DFT results

compound; space group; system; functional; remark; ionization energy [eV]; measured
Mn2AlO6; -; (10-10) film, ca. 8 Å thick, in the ordered crystal's own setting, outermost Mn sites occupied by Cr; DFT (LDA); -; 7.6; -
tetragonal BaCa3Se4; P4/mmm; (1 1 0) facet, 12.2 Å thick layer; rev-vdW-DF2; -; 4.5; -
RaF2; Fm-3m; (110) surface, 9.0 Å film; TASK; -; 6.5; -
trigonal Al4PAs3; P3m1; (11-20) facet, 6.0 Å thick layer; hybrid DFT (HSE06); -; 6.0; -
monoclinic Mg2Zn2Se3Te; Cm; (0 1 0) facet, 4.2 Å thick layer; DFT (PBEsol); -; 5.9; -
rhombohedral Ga5N2P2Sb; R3m; (11-20) facet, 3.6 Å thick layer; DFT (r2SCAN); -; 5.5; -
rhombohedral Ta2Cr2O11; R-3m; sheet, 1 monolayer; LDA+U; -; 8.5; -
orthorhombic HgZn4S3Se2; Imm2; (1 0 0) facet, 5.9 Å thick layer; DFT (LDA); -; 5.7; -
W5S7Se3; Cm; sheet, 2 layers; TM; doubtful; 5.1; -
gamma-cesium lead iodide; Pnma; (0 0 1) facet, 8.8 Å thick layer; DFT (r2SCAN); -; 5.9; CsPbI3 (orthorhombic perovskite, Pnma): ionisation energy = 6.25 eV (film, UPS with fitted band onset)
trigonal Ga5AlN3As3; P31m; (10-10) facet, 5.3 Å thick layer; HISS; doubtful: this k-mesh is coarse for a metal; 5.7; -
rhombohedral HgZn4Te5; R3m; (11-20) facet, 4.4 Å thick layer; DFT (r2SCAN); -; 5.5; -
cesium sodium iron chloride double perovskite; -; (1 1 0) facet, 14.5 Å thick layer; hybrid DFT (HSE06); -; 7.5; -
BiAs3Se6; P21/m; (010) surface, 5.7 Å film; DFT (PBEsol); -; 5.3; -
monoclinic antimony trisulfide; P21/c; sheet, 2 layers thick; HISS; -; 6.6; -
In4NP3; -; (11-20) film, about 10 Å thick, with Sb for the outermost P; DFT (PBEsol); -; 4.8; -
monoclinic CsAsH; C2/m; (0 1 0) facet, 8.5 Å thick layer; DFT (r2SCAN); -; 2.6; -
monoclinic K2HOBr; P21/m; (1 0 0) facet, 12.6 Å thick layer; SCAN; -; 4.7; -
tetragonal Zn5S4Te; I-4; (1 0 0) facet, 13.0 Å thick layer; PBEsol+D3; -; 5.3; -
rhombohedral KBiSTe; R3m; (11-20) facet, 8.6 Å thick layer; DFT (LDA); -; 4.5; -
magnesium acetylide; -; (110) film, with a thickness of about 14 Å; TASK; -; 6.4; -
trigonal Cu2FeAlO4; P-3m1; (11-20) facet, 5.6 Å thick layer; hybrid DFT (HSE06); -; 5.4; -
orthorhombic Rb2PdP2; Cmcm; (1 0 0) facet, 6.5 Å thick layer; vdW-DF-C09; -; 1.0; -
monoclinic SrCa4O5; C2/m; (0 1 0) facet, 6.8 Å thick layer; DFT (LDA); -; 3.4; -